Computed values

Q: What does HSE06 give for SiSe2 (No. 122)?
A: The volume is 53 Å³/atom.
When SiSe2 (Ibam) is measured, the volume is 28.28 Å³/atom (diffraction).

Q: What does r2SCAN+U give for the O3-NaCoO2 (10-11) surface (no spin)?
A: The surface energy is 1.7 J/m2.

Q: What does Boltzmann equation in PET-MAD, on a structure that the potential relaxed and DFT didn't give for Be2SnGeP4 (No. 115) (temperature: 300)?
A: The share of the lattice thermal conductivity that is tunnelling between modes at 300 K by the Boltzmann equation in a learned potential is 0.22 %, the share of the heat-carrying phonons' scattering that is by four-phonon collisions at 300 K by the Boltzmann equation in a learned potential is 6.3 %, the free path beyond which half of the heat is carried at 300 K by the Boltzmann equation in a learned potential is 155.8 nm, the lattice thermal conductivity along a at 300 K by the Boltzmann equation in a learned potential is 54.50 W/(m K), the lattice thermal conductivity along b at 300 K by the Boltzmann equation in a learned potential is 54.50 W/(m K) and the lattice thermal conductivity along c at 300 K by the Boltzmann equation in a learned potential is 25.88 W/(m K).

Task: estimate the HSE06 result for GeB2O5 (No. 4).
Answer: lattice thermal conductivity in its best direction at 300 K by the Boltzmann equation in HSE06 18.59 W/(m K)

Task: estimate the r2SCAN+rVV10 result for Rb2NaSbSeS3 (Cm).
Answer: static dielectric constant 7

Task: estimate the r2SCAN+DMFT at 600 K with no U on the anions result for MgNi9Ge2AsO16 (No. 166) (double counting: following, bands: r2scan, kelvin: 600, wavelength: 5000).
Answer: paramagnet's gap in DMFT's optics 0.0 eV, reflectance at 5000 nm by DMFT 89 %, absorption coefficient at 5000 nm by DMFT 18.6 per μm, weight of the conductivity under 0.5 eV by DMFT, as a share of the bands' 22 %, solar absorptance of a metal's flat surface by DMFT 86 % and daylight transmittance of a metal's 10 nm film by DMFT 94 %

Task: estimate the r2SCAN result for the (021) surface of Cu2SiTe3 (Cmc21) (remark: may be polar).
Answer: surface energy 0.3 J/m2

Q: What does r2SCAN give for the BaNiO3 (21-30) surface (No. 185) (no spin)?
A: The surface energy is 0.9 J/m2.

Q: What does r2SCAN+rVV10 give for Tl2Se (No. 166)?
A: The magnetic moment is 0.0 μB/atom.

Task: estimate the linear response in r2SCAN result for MgSc5S6 (P-3m1) (spin-orbit: if heavy).
Answer: electron-phonon coupling λ 0.72

Task: estimate the HSE06 result for Be2SiO4 (I-4).
Answer: calculated least direct gap 8.32 eV
Experiment gives Be2SiO4 (R-3) a band gap of 8.5 eV (single crystal, 300 K, estimate from VUV reflection and luminescence excitation spectra).

Task: estimate the r2SCAN+U result for MgCrP2O7 (No. 2).
Answer: formation energy -2.6 eV/atom

Task: estimate the r2SCAN result for AlMoO3 (No. 162).
Answer: shear modulus 72 GPa and Young's modulus 185 GPa

Task: estimate the r2SCAN+rVV10 result for ZnInNS (No. 31).
Answer: formation energy -0.5 eV/atom

Task: estimate the r2SCAN result for Mn4Al3Si5 (P4mm).
Answer: density 5.16 g/cm³, energy above competing phases 59 meV/atom and cohesive energy 4.16 eV/atom

Task: estimate the r2SCAN+rVV10 result for PtTe (P63/mmc).
Answer: ratio of the second-greatest to the greatest of the three principal plasma energies 0.75, share of sunlight that a flat surface absorbs 28 %, transmittance of daylight through a film 10 nm thick 28 %, plasmonic quality −ε1/ε2 at 532 nm 1.10, reflectance at 532 nm 72 % and contrast of the reflectance between polarisations at 532 nm 5 points

Q: What does r2SCAN+U give for CuNiMn2O6 (No. 1)?
A: The largest atomic moment is 2.60 μB, the magnetisation is 0.37 T and the lead of parallel spins over the best other order is -61 meV per magnetic atom.

Q: What does r2SCAN+rVV10 give for Zr3BeAlC4 (No. 160)?
A: The density is 5.66 g/cm³, the energy above competing phases is 12 meV/atom, the cohesive energy is 7.04 eV/atom and the states at Fermi level is 0.11 per eV per atom.

Task: estimate the optB86b-vdW result for Ba4InO (No. 63) (remark: the magnetic order is undecided).
Answer: magnetic moment 0.2 μB/atom

Task: estimate the r2SCAN result for GeSi3C4 (No. 121) (temperature: 300, grain: 20).
Answer: lattice thermal conductivity along c at 300 K by the Boltzmann equation in r2SCAN 177.28 W/(m K)

Q: What does Boltzmann equation in PET-MAD, on a structure that the potential relaxed and DFT didn't give for LaNb3O6 (P6322) (temperature: 300)?
A: The share of the lattice thermal conductivity that is tunnelling between modes at 300 K by the Boltzmann equation in a learned potential is 1.00 %, the share of the heat-carrying phonons' scattering that is by four-phonon collisions at 300 K by the Boltzmann equation in a learned potential is 3.0 %, the free path beyond which half of the heat is carried at 300 K by the Boltzmann equation in a learned potential is 27.1 nm, the lattice thermal conductivity along a at 300 K by the Boltzmann equation in a learned potential is 18.67 W/(m K), the lattice thermal conductivity along b at 300 K by the Boltzmann equation in a learned potential is 18.67 W/(m K) and the lattice thermal conductivity along c at 300 K by the Boltzmann equation in a learned potential is 6.30 W/(m K).

Q: What does phonons alone in r2SCAN, at 300 K give for ZrP (No. 225) (spin-orbit: if heavy)?
A: The phonon-limited resistivity at 300 K in r2SCAN, with any correction for spin-orbit coupling is 26.81 μΩ cm and the mean free path of electrons at 300 K in r2SCAN, with any correction for spin-orbit coupling is 3.8 nm.

Q: What does r2SCAN give for ZnTi6N4 (No. 63)?
A: The bulk modulus is 215 GPa.

Task: estimate the r2SCAN result for Ca2Ga2TeO8 (No. 12).
Answer: bulk modulus 123 GPa